FeZnPb2O6 (R3), under uniaxial strain of +3% in the [0001] direction, other dimensions fixed by HSE06 hybrid DFT -> largest spin moment on one atom 4.155 μB
CsAuTe (Cmcm) by DFT (PBEsol) -> static permittivity 8.7
Cu2InGa4 (C2/m), (100) in-plane biaxial strain of -3% by DFT (PBEsol) -> density of states within about 0.2 eV of the Fermi level 0.335 states/eV per atom, mean in-plane stress, positive in tension -3.447 GPa
La4PtO8 (Cmmm) by HSE06 hybrid DFT -> mean electron mass 0.52 m_e
NaNbO3 (P4mm), +3.6% shear strain between [001] and [110] by DFT (PBEsol) -> energy relative to the unstrained cell 2.117 meV/atom, shear stress 1.915 GPa
Sr3NiN3 (Cmcm) by MACE-MPA-0 (machine-learned potential) (remark: without LO-TO splitting) -> top optical phonon 488 cm-1
CF5NS2 (P-1), biaxially strained by +2% in the (100) plane, cell otherwise fixed by r²SCAN+D3(BJ) -> energy relative to the unstrained cell -0.426 meV/atom, mean in-plane stress, positive in tension 0.482 GPa
La4Ag5Au (Amm2) by DFT (PBEsol) -> bulk modulus 57 GPa
Al5P2AsSb2 (P1) by HSE06 hybrid DFT -> energy relative to the Imm2 order -9.661 meV/atom
ScAg5As (P4/mmm), +2% biaxial strain in the (001) plane by r2SCAN meta-GGA -> volume 19.5 Å³/atom
Fe7Pt (Pmmm) by r2SCAN meta-GGA -> volume 12.4 Å³/atom
Ir2PtNi (Cmcm) by MACE-MPA-0 (machine-learned potential) -> bulk modulus 304 GPa
PbSn4S5 (C2/m) by PET-OMat-S (machine-learned potential) -> lowest optical phonon at the zone centre (negative if imaginary) -40.70 cm⁻¹
BI3 (P63/m), at 6 GPa by PET-OMat-S+D3(BJ) (machine-learned potential) -> volume 27.8 Å³/atom; vs experimental value: BI3 (P63/m) at ambient pressure: volume 38.96 Å³/atom (diffraction)
In4AlN3P2 (Cm) by PET-OMAD-S (machine-learned potential) -> elastic Debye temperature 349.0 K
Hf4CoNi3Ge4 (I-42m), (001) in-plane biaxial strain of +2% by PET-OMat-S (machine-learned potential) -> volume 15.9 Å³/atom